Simulation summary

At the HSE06+D3 level, Cr2O3 (R-3c) shows a highest Γ phonon frequency (with NAC) of 770 cm^-1.
At the vdW-DF2 level, NiO (Fm-3m) shows a spin moment per Ni atom of 1.41 Bohr magnetons. In the lab, NiO (Fm-3m) shows an ordered moment of 1.77 μB (for Ni).
At the PBE level, BeTe (F-43m) shows a cell volume per atom of 23 Å³/atom.
According to G0W0@HSE06, alpha-Cs₃Sb₂Cl₉ (P321) (after r2SCAN+rVV10 structural relaxation) has a calculated energy gap of 4.1 eV. In experiments on Cs3Sb2Cl9 (P321), the optical gap is 2.86 eV (single crystal, 295 K, UV-vis absorption edge).
According to LAK, Na2In2SiS6 (Cc) (on the r2SCAN structure) has a calculated energy gap of 3.1 eV. Experimentally, it has a band gap of 3.27 eV (monoclinic).
According to optB88-vdW, Mn3Sn (P63/mmc) has a lattice parameter a of 5.483 Å and a lattice parameter c of 4.367 Å. When it is measured, a = 5.665, c = 4.533 Å (Ni3Sn (D0_19) type, Mn-saturated at 490-640 C, X-ray diffraction).
According to optB86b-vdW, chalcopyrite CuGaSe₂ has a ΔHf of -0.4 eV per atom. Measurements on it find a formation enthalpy of -316.6 kJ/mol.
At the B3LYP level, europium iron garnet (Eu₃Fe₅O₁₂) shows a calculated energy gap of 2.6 eV.
At the vdW-DF-cx level, fluorapatite (Ca₅(PO₄)₃F) shows a shear modulus (isotropic average) of 41.5 GPa, a Young's modulus of a randomly oriented polycrystal of 108 GPa, an isotropic Poisson's ratio of 0.300, an elastic stiffness constant C11 of 145 GPa, an elastic stiffness constant C12 of 45.8 GPa and an elastic stiffness constant C13 of 63.7 GPa. When it is measured, the shear modulus is 46.4 GPa (fluorapatite, mineral, ultrasonic), the Young's modulus is 120 GPa (fluorapatite, mineral, ultrasonic), the Poisson's ratio is 0.27 (fluorapatite), the C11 is 141 GPa (fluorapatite, 298 K), the C12 is 50 GPa (by ultrasound, on a single crystal) and the C13 is 63.1 GPa (by ultrasound, on a single crystal).
At the r²SCANh level, cubic KZnF₃ shows an elastic stiffness constant C33 of 148 GPa, an elastic stiffness constant C44 of 37.8 GPa and an elastic stiffness constant C66 of 37.8 GPa. In experiments on KZnF3 (Pm-3m), the C44 is 38.1 GPa.
At the G0W0@PBE level, beta-NaFeO2-type LiGaS₂ (geometry: r2SCAN) shows a calculated lowest direct bandgap of 4.60 eV. Measurements on LiGaS2 (Pna21) find a band gap of 4.15 eV.
At the HSEsol level, orthoferrite SmFeO₃ (remark: 4f levels left out) shows a calculated energy gap of 3.5 eV. In experiments on SmFeO3 (Pnma), the optical gap is 2.06 eV.
According to r2SCAN, Cs2TeI6 (Fm-3m) has a lattice parameter a of 11.903 Å. When it is measured, a = 11.72 Å (cubic).
According to r2SCAN, monoclinic B2S3 (P21/c) has a cell volume per atom of 21 Å³/atom. Experiment gives it a volume of 20.04 Å³/atom (diffraction).
According to SCAN, tetragonal Ba1 Mn2 Sb2 (I4/mmm) has a spin moment per Mn atom of 4.12 Bohr magnetons. When it is measured, the ordered moment is 3.83 μB (tetragonal ThCr2Si2-type, single crystal, for Mn, 6 K, single-crystal neutron diffraction).
According to optB88-vdW, TlPbI3 (Cmcm) has a lattice parameter a of 4.650 Å, a b-axis length of 15.028 Å and a lattice parameter c of 11.928 Å. When TlPbI3 (Cmcm) is measured, a = 4.622, b = 14.871, c = 11.814 Å (295 K, powder X-ray diffraction, on the paper's own axes).